Calculated properties

| formula | space group | case | functional | remark | result | expt. |
|---|---|---|---|---|---|---|
| tetragonal CsRbGa2O4 | No. 82 | - | MGGAC | - | hole mass (harmonic mean over directions) 2.522 m_e | - |
| cubic K2ZrWO6 | No. 225 | - | DFT-HSE06 | - | formation energy -2.60 eV/atom | - |
| monoclinic Hf5Zr3S4 | No. 8 | - | PET-OMat-S (machine-learned potential) | - | bulk modulus 130 GPa | - |
| rhombohedral TiAs2S6 | No. 146 | - | r2SCAN+D3(BJ) | - | formation energy -0.52 eV/atom | - |
| monoclinic BeCu2GeSeS3 | No. 8 | - | DFT-PBEsol | - | transverse speed of sound in a polycrystal 2.939 km/s; elastic Debye temperature 376.1 K | - |
| tetragonal cadmium gallium oxide | No. 111 | (001)-plane biaxial strain: +1.2% | DFT-PBEsol | - | volume 14.2 Å³/atom | - |
| tetragonal B2AsN | No. 115 | - | r2SCAN+rVV10 | - | energy of mixing from BN and BAs in the F-43m structure 755.5 meV/atom | - |
| tetragonal CsAgBr2 | No. 129 | - | DFT-r2SCAN | - | formation energy -1.36 eV/atom | - |
| tetragonal Y2PtZn | No. 123 | - | MACE-MPA-0 (machine-learned potential) | - | lowest optical phonon at the zone centre (negative if imaginary) 71.86 cm⁻¹ | - |
| orthorhombic magnesium silicon nitride | - | (001)-plane biaxial strain: +0.8% | DFT-r2SCAN | - | volume 10.7 Å³/atom | - |
| α′-Ag3In | Pm-3m | +1% uniaxial strain along [111] | PET-OMAD-S (machine-learned potential) | without LO-TO splitting | highest zone-center phonon frequency 157 cm-1 | - |
| tetragonal HfSc3Ta4Ga4 | No. 107 | uniaxial strain ∥ [100]: -3% | DFT-r2SCAN | without LO-TO splitting | highest zone-center phonon frequency 264 cm-1 | - |
| Zr6Ti4AgAu | I4/mmm | - | EAM (force field) | - | bulk modulus 109 GPa | - |
| trigonal MgCd5S2Te4 | No. 156 | at 3 GPa | HISS | - | lowest optical phonon at the zone centre (negative if imaginary) 18.75 cm⁻¹ | - |
| α-ThSi2-type lanthanum digermanide | - | uniaxial strain ∥ [001]: +1% | DFT-HSE06 | - | computed band gap 0.00 eV | unstrained LaGe2 (ThSi2 type (tI12), I41/amd): band gap = 0 eV (a metal, no gap) |
| hexagonal V4ZnAlN2 | No. 187 | - | DFT-HSE06 | - | density of states within about 0.2 eV of the Fermi level 0.439 states/eV per atom | - |
| orthorhombic Ba2CuS3 | No. 71 | - | DFT-HSE06 | without LO-TO splitting | highest zone-center phonon frequency 294 cm-1 | - |
| monoclinic MgSnSSe | No. 12 | - | PET-OMAD-S+D3(BJ) (machine-learned potential) | - | formation energy -0.95 eV/atom | - |
| orthorhombic MgPb2Sn2Se5 | No. 44 | - | DFT-r2SCAN | - | computed smallest direct gap 0.511 eV | - |
| NaCl-type thallium monobromide | - | - | DFT-PBEsol | - | volume 35.2 Å³/atom | TlBr (Pm-3m): volume = 31.52 Å³/atom (diffraction) |
| trigonal ZnCd2Se3 | No. 156 | -3% [0001] uniaxial strain, lateral dimensions fixed | DFT (LDA) | - | energy relative to the unstrained cell 7.566 meV/atom; uniaxial stress, positive in tension -3.192 GPa | - |
| orthorhombic TiTaAl4 | No. 38 | - | MS-PBEl | - | volume 16.0 Å³/atom | - |
| rhombohedral SrCaCl2 | No. 166 | - | PET-MAD-S 1.6 (machine-learned potential) | doubtful: it relaxed to a cell whose proportions differ from the given one's by over 8% | formation energy -1.93 eV/atom | - |
| rhombohedral Zr4CN3 | No. 166 | shear strain of +3% between the [0001] and [1-100] directions | DFT-r2SCAN | - | mean distance to the nearest neighbour 2.285 Å; shortest distance from C to its first shell of neighbours 2.293 Å; longest distance from C to its first shell of neighbours 2.324 Å | - |